Calculated properties

When monoclinic Berthollet's salt is calculated with AM05, the lattice parameter along the a axis is 4.719 Å, the b is 5.717 Å, the lattice constant c is 7.397 Å and the lattice parameter β is 110.52 degrees. Measurements on it find a = 4.657, b = 5.591, c = 7.099 Å (single crystal, single-crystal X-ray diffraction, on the paper's own axes).
When alpha-manganese sulphate is calculated with rev-vdW-DF2, the lattice parameter along the a axis is 5.324 Å, the b is 8.055 Å and the lattice constant c is 6.755 Å. In experiments on MnSO4 (Cmcm), a = 5.267, b = 8.046, c = 6.848 Å (diffraction, on the paper's own axes).
When BaHgS2 [Pmc21, orthorhombic] is calculated with r2SCAN0, the lattice parameter along the a axis is 4.231 Å, the b is 14.463 Å and the lattice constant c is 7.388 Å. In experiments on it, a = 4.217, b = 14.409, c = 7.335 Å (296 K, diffraction, on the paper's own axes).
We ran revPBE+D3 on CrP4 [C2/c] and found that its lattice parameter along the a axis is 5.109 Å, its b is 10.552 Å, its lattice constant c is 5.538 Å and its lattice parameter β is 109.90 degrees. Measurements on it find a = 5.191, b = 10.76, c = 5.771 Å (on the paper's own axes).
We ran r2SCAN0 on green phase Gd211 and found that its lattice parameter along the a axis is 12.268 Å, its b is 5.700 Å and its lattice constant c is 7.206 Å. When BaGd2CuO5 (Pnma) is measured, a = 12.321, b = 5.724, c = 7.226 Å (diffraction, on the paper's own axes).
We ran HSE06 on Rb4Ge(P2Se6)2 [Pca21, orthorhombic] and found that its lattice parameter along the a axis is 14.852 Å, its b is 7.599 Å and its lattice constant c is 24.783 Å. Measurements on it find a = 14.188, b = 7.357, c = 24.291 Å (293 K, diffraction, on the paper's own axes).
We ran r2SCAN on CeCu2Si2 [I4/mmm, tetragonal] and found that its lattice parameter along the a axis is 4.065 Å and its lattice constant c is 9.925 Å. As measured, CeCu2Si2 (I4/mmm) has a = 4.092, c = 9.91 Å (198 K, diffraction).
We ran HSE06 on CoPt3 [Pm-3m, cubic] and found that its lattice parameter along the a axis is 3.883 Å. Experiment gives it a = 3.83 Å (cP4).
When L10 PtHg is calculated with BEEF-vdW, the lattice parameter along the a axis is 3.065 Å and the lattice constant c is 3.979 Å. Experimentally, it has a = 2.971, c = 3.825 Å (diffraction).
We ran r2SCAN+D3 on silver(I) iodide (AgI) [F-43m, cubic] and found that its lattice parameter along the a axis is 6.526 Å. As measured, AgI (F-43m) has a = 6.495 Å (miersite, sphalerite type, 298 K, X-ray diffraction).
We ran HSE06 on marcasite chromium diantimonide and found that its lattice parameter along the a axis is 6.194 Å, its b is 7.001 Å and its lattice constant c is 3.257 Å. When it is measured, a = 6.025, b = 6.871 Å (marcasite, X-ray diffraction, on the paper's own axes).
We ran vdW-DF-cx on bowieite (rhodium sesquisulfide) and found that its lattice parameter along the a axis is 8.455 Å, its b is 5.985 Å and its lattice constant c is 6.122 Å. Experimentally, Rh2S3 (Pbcn) has a = 8.462, b = 5.985, c = 6.138 Å (diffraction, on the paper's own axes).
We ran revTPSS on A15 Nb3Pb and found that its lattice parameter along the a axis is 5.320 Å. In experiments on Nb3Pb (Pm-3n), a = 5.27 Å (Cr3Si type).
We ran PBEsol on A15 trichromium silicide and found that its lattice parameter along the a axis is 4.465 Å. Experimentally, Cr3Si (Pm-3n) has a = 4.555 Å (A15).
When BaSnS2 [P21/c, monoclinic] is calculated with LAK, the lattice parameter along the a axis is 6.222 Å, the b is 12.563 Å, the lattice constant c is 6.388 Å and the lattice parameter β is 94.48 degrees. In experiments on it, a = 6.092, b = 12.162, c = 6.246 Å (monoclinic, P21/c setting, powder XRD, on the paper's own axes).
When gold trichloride (AuCl3) [P21/c, monoclinic] is calculated with PBEsol, the lattice parameter along the a axis is 6.509 Å, the b is 11.134 Å, the lattice constant c is 6.780 Å and the lattice parameter β is 115.97 degrees. When AuCl3 (P21/c) is measured, a = 6.57, b = 11.04, c = 6.44 Å (X-ray cell quoted from Acta Cryst. 11, on the paper's own axes).